Computed values

Within DFT-PBEsol, AgIn5 (space group Cmmm) (-1.6% biaxial strain in the (100) plane) is found to have a theoretical E$_{g}$ of 0.0 eV.

Within MS0, tetragonal Pd$_{2}$HfGe$_{2}$ (space group I4/mmm) is found to have a theoretical E$_{g}$ of 0.0 eV.

cubic CaLaLiIn (space group F$\bar{4}$3m) was studied in DFT-r2SCAN, where its theoretical E$_{g}$ equals 0.0 eV.

Co2PdPtNi5 (space group P1) was studied in DFT-HSE06, where its theoretical E$_{g}$ equals 0.0 eV.

Within PBE0, orthorhombic MgSiSbAs (space group I2$_{1}$2$_{1}$2$_{1}$) is found to have a theoretical E$_{g}$ of 1.9 eV.

monoclinic Y$_{2}$ZnPtO$_{6}$ (space group C2/m) was studied in HSE12s, where its theoretical E$_{g}$ equals 4.0 eV.

Within evGW@r2SCAN, trigonal Mg$_{3}$Nb$_{6}$O$_{11}$ (space group P$\bar{3}$m1) (ε$_{biax}$ = +0.75% in the (10$\bar{1}$0) plane) is found to have a theoretical E$_{g}$ of 1.4 eV.

Within DD-r2SCANH, cubic Cs$_{2}$SiH$_{6}$ (space group Fm$\bar{3}$m) is found to have a theoretical E$_{g}$ of 4.7 eV.

LaAgW2O8 (space group I-4) (+1.5% uniaxial strain along [110], other dimensions held) was studied in DFT-PBEsol, where its theoretical E$_{g}$ equals 2.8 eV.

tetragonal LaBiS (space group P4/nmm) (ε$_{biax}$ = -2.4% in the (001) plane) was studied in HSEsol, where its theoretical E$_{g}$ equals 0.0 eV.

Within OFR2, trigonal CoAu$_{2}$AgIn (space group P3m1) is found to have a theoretical E$_{g}$ of 0.0 eV.

Within PBE0, Sr2CoH5 (space group I4mm) is found to have a theoretical E$_{g}$ of 1.6 eV.

monoclinic FeSe$_{4}$ (space group C2/m) (in the RuSe$_{4}$ lattice) was studied in DFT-PBEsol, where its theoretical E$_{g}$ equals 0.0 eV.

orthorhombic Ga$_{3}$AlPAs$_{3}$ (space group Pmm2) ([100] axis strained uniaxially by +1.5%) was studied in r2SCANh, where its theoretical E$_{g}$ equals 1.9 eV.

Within MS-PBEl, Sc4InAl2N7 (space group R-3m) (at 1.5 GPa) is found to have a theoretical E$_{g}$ of 1.0 eV.

triclinic C$_{10}$H$_{2}$CuF$_{12}$O$_{4}$ (space group P$\bar{1}$) was studied in DD-r2SCANH, where its theoretical E$_{g}$ equals 6.0 eV.

orthorhombic CO$_{2}$ (space group Pbcn) was studied in r2SCAN+D3(BJ)-ATM, where its theoretical E$_{g}$ equals 7.3 eV.

Within TPSS, trigonal Hg$_{3}$SSe$_{2}$ (space group P3m1) is found to have a theoretical E$_{g}$ of 0.0 eV.

C14H8N2 (space group P21) (at 1.5 GPa) was studied in HSE06+D3(BJ) (remark: doubtful: the cell isn't fully relaxed), where its theoretical E$_{g}$ equals 3.2 eV.

cubic RbVBr$_{6}$ (space group F$\bar{4}$3m) ([001] axis strained uniaxially by +4.5%) was studied in DFT-HSE06, where its theoretical E$_{g}$ equals 1.3 eV.

Within DFT-PBEsol, tetragonal Ti$_{2}$Nb$_{2}$WRu$_{3}$ (space group P4mm) is found to have a theoretical E$_{g}$ of 0.0 eV.

monoclinic In$_{3}$GaP$_{3}$Sb (space group Cm) ([010] axis strained uniaxially by +3%) was studied in vdW-DF-cx, where its theoretical E$_{g}$ equals 0.0 eV.

Measurements on Ge0.8Si0.2 (alloy, Fd-3m) at ambient pressure find a band gap of 0.86 eV (single crystal). Within WC, rhombohedral SiGe$_{4}$ (space group R$\bar{3}$m) (at a pressure of 1.5 GPa) is found to have a theoretical E$_{g}$ of 0.2 eV.

WSn2O6 (space group P42/mnm) was studied in DFT-PBEsol, where its theoretical E$_{g}$ equals 0.0 eV.

Within TASK, orthorhombic C$_{2}$Cl$_{4}$N$_{3}$P (space group Cmcm) is found to have a theoretical E$_{g}$ of 4.6 eV.

rhombohedral TaNb$_{5}$N$_{6}$ (space group R3) was studied in LAK, where its theoretical E$_{g}$ equals 0.0 eV.

Within rSCAN, Hf3Zr3CoSb2 (space group P-62m) is found to have a theoretical E$_{g}$ of 0.0 eV.

Within PBEsol+DMFT, Zn2SbTi3O8 (space group R-3m) (+2% biaxial strain in the (10-10) plane) is found to have a theoretical E$_{g}$ of 0.0 eV.

As measured, CdTiO3 (Pnma) has a band gap of 2.8 eV (powder, diffuse reflectance). Within evGW0@r2SCAN, perovskite CdTiO$_{3}$ (space group Pnma) is found to have a theoretical E$_{g}$ of 3.8 eV.

Within TM, MgHfTiAg (space group P4mm) is found to have a theoretical E$_{g}$ of 0.0 eV.

Within DFT-r2SCAN, rhombohedral CsUF$_{6}$ (space group R$\bar{3}$) is found to have a theoretical E$_{g}$ of 2.1 eV.

Within HSE12, rhombohedral Pd$_{3}$Cu$_{2}$ (space group R$\bar{3}$m) is found to have a theoretical E$_{g}$ of 0.0 eV.